Calculated properties

AlNaTe₂ (space group I-42d) / PBEsol+D3(BJ) (remark: doubtful: it relaxed to a cell whose proportions differ from the given one's by over 8%) / formation energy: -0.56 eV per atom
rhombohedral CuScO₂, +1.5% biaxial strain parallel to (11-20) / DFT-HSE06 / lattice constant a: 3.257 Å / lattice constant c: 17.36 Å / density: 4.445 g/cm³ / mean distance to the nearest neighbour: 1.927 Å / shortest distance from O to its first shell of neighbours: 1.860 Å / longest distance from O to its first shell of neighbours: 1.860 Å; vs measured: unstrained CuScO2 (3-layer polytype, R-3m): a = 3.216, c = 17.089 Å (diffraction)
Mg2Ni3Si (space group R-3m) / vdW-DF-C09 / density of states within about 0.2 eV of the Fermi level: 0.392 states/eV per atom
La4PSbAs2 (space group Cmmm), -2.25% biaxial strain in the (001) plane, other dimensions held / TM / density of states within about 0.2 eV of the Fermi level: 0.117 states/eV per atom
HfAgScS₄ (space group Imma), fixed ScAgHfSe₄ cell / DFT-HSE06 / calculated smallest direct gap: 1.969 eV
CaSrTeO₅ (space group Cm) / DFT-HSE06 (remark: doubtful: it includes the strain energy of another functional's geometry) / formation energy: -2.14 eV per atom
HfPbLa₂O₆ (space group R3), fixed La₂PbTiO₆ cell / DFT-r2SCAN / onset of strong absorption (10 per μm): 3.673 eV / reflectance at 589 nm: 15.32 % / refractive index at 589 nm: 2.286 / extinction coefficient at 589 nm: 0.000 / refractive index at 193 nm: 2.598 / extinction coefficient at 193 nm: 1.375
H5NCl2 (space group Imm2), +1.8% shear strain between [010] and [001] / r2SCAN+rVV10 / electron effective mass: 0.46 electron masses
Fr₃HBr₂ (space group P-3m1), fixed Fr₃HCl₂ cell / DFT-PBEsol / bulk modulus: 15 GPa
Cu₂NbTi₃ (space group P4/mmm), -1.2% biaxial strain parallel to (100) / DFT-r2SCAN / density of states within about 0.2 eV of the Fermi level: 1.380 states/eV per atom
AuBGeS₄ (space group I-4) / PET-MAD-S 1.6 (machine-learned potential) / volume: 19.8 Å³ per atom
RuCo₂Nb₃Si₃ (space group P3m1) / DFT-r2SCAN / density of states within about 0.2 eV of the Fermi level: 0.663 states/eV per atom
Cu₃Ti₂ (space group P4/nmm), +2.4% biaxial strain parallel to (001) / DFT-PBEsol / volume: 13.7 Å³ per atom; vs measured: unstrained Cu3Ti2 (P4/nmm): volume 13.67 Å³/atom (diffraction)
Pd₇V (space group Fm-3m) / OFR2 / magnetic moment: 0.19 μB per atom
Cd₂SbCl (space group R3m) / DFT-r2SCAN / volume: 33.3 Å³ per atom
Ag8Al (space group I4/mmm) / GFN1-xTB (tight binding) / elastic constant C44: 26.30 GPa / Poisson's ratio (Hill average): 0.419 / longitudinal speed of sound in a polycrystal: 3.740 km/s / transverse speed of sound in a polycrystal: 1.397 km/s / elastic Debye temperature: 178.3 K
In6S7 (space group P21/m), +1.6% uniaxial strain along [010] / DFT-PBEsol (remark: doubtful: the gap is so narrow that the bands may be crossed or inverted) / calculated smallest direct gap: 0.020 eV; vs measured: unstrained In6S7 (P21/m): band gap 0.64 eV (single crystal, electrical conductivity and Hall coefficient against temperature)
AlInTi₂ (space group P4/mmm), +0.8% biaxial strain parallel to (100) / DFT (LDA) / density of states within about 0.2 eV of the Fermi level: 0.813 states/eV per atom / mean Fermi velocity: 3.176 10⁵ m/s / energy relative to the unstrained cell: 1.557 meV/atom / mean in-plane stress, positive in tension: 1.814 GPa
AuSrTeF (space group P4/nmm) / DFT-r2SCAN / formation energy: -2.03 eV per atom
C₁₇H₁₅NO₄ (space group P1) / HSE06+D3(BJ) / calculated band gap: 3.36 eV
IrLiGe₂O₆ (space group R3) / DFT-HSE06 (remark: without LO-TO splitting) / highest zone-center phonon: 738 cm⁻¹
CAsF₅N₂OSe₂ (space group P2₁/c) / vdW-DF / volume: 16.8 Å³ per atom
Al₅P₂As₂Sb (space group C2), fixed Ga₅P₂As₂Sb cell / DFT-PBEsol / calculated band gap: 1.16 eV
CdHgMg₂Te₄ (space group P3m1) / DFT-HSE06 / calculated band gap: 1.38 eV